Calculated properties

We ran PBEsol on trigonal hafnium silicate (P3̄m1) and found that its average volume per atom is 22.5 Å³ per atom. Experimentally, HfSiO4 (I41/amd) has a volume of 10.73 Å³/atom (diffraction).
We ran PET-OMat-S (machine-learned potential) on Pr2CuO4 (I4/mmm) and found that its average volume per atom is 14.2 Å³ per atom. Measurements on it find a volume of 13.69 Å³/atom (diffraction).
We ran PBEsol on tetragonal As1 Ba1 Cl1 Mg1 (P4/nmm) and found that its average volume per atom is 28.8 Å³ per atom.
We ran PBEsol on CoAlO3 (R-3) and found that its average volume per atom is 8.5 Å³ per atom.
When TeMoO6 (P4/mmm) (at 5 GPa) is calculated with PBEsol, the average volume per atom is 13.1 Å³ per atom.
We ran PET-OMat-S (machine-learned potential) on monoclinic ordered CdSe₀.₂₅Te₀.₇₅ (Cm) (-2.4% biaxial strain in the (100) plane) and found that its average volume per atom is 33.7 Å³ per atom.
When trigonal B3 In1 N4 (P3m1) is calculated with PBE, the average volume per atom is 8.1 Å³ per atom.
We ran non-SCC DFTB (tight binding) on orthorhombic silica (Pna2₁) (-1.5% uniaxial strain along [001]) and found that its average volume per atom is 13.7 Å³ per atom. In the lab, unstrained SiO2 (P3221) shows a volume of 12.56 Å³/atom (298 K, diffraction).
When trigonal Al1 Ga4 In1 N6 (P3m1) is calculated with PBE, the average volume per atom is 12.3 Å³ per atom.
We ran PBE on rhombohedral La2 S6 W1 (R3̄) (at 4.5 GPa) and found that its average volume per atom is 20.8 Å³ per atom.
When orthorhombic B2 N1 P1 (Amm2) is calculated with r2SCAN+D3(BJ), the average volume per atom is 12.5 Å³ per atom.
When cubic perovskite AlBiO₃ (Pm3̄m) is calculated with r2SCAN, the average volume per atom is 10.6 Å³ per atom.
We ran PET-OMAD-S (machine-learned potential) on orthorhombic Cd5 Pt5 Sr2 (Amm2) and found that its average volume per atom is 20.5 Å³ per atom.
We ran MACE-MPA-0+D3(BJ) (machine-learned potential) on monoclinic Hf1 Pt1 Se4 (P2/m) (-0.8% biaxial strain in the (100) plane) and found that its average volume per atom is 22.6 Å³ per atom.
When tetragonal ordered PbHf₀.₅Ti₀.₅O₃ (I4mm) is calculated with r2SCAN+SOC, the average volume per atom is 13.4 Å³ per atom.
When monoclinic C1 Si3 (C2) is calculated with PBE, the average volume per atom is 15.1 Å³ per atom.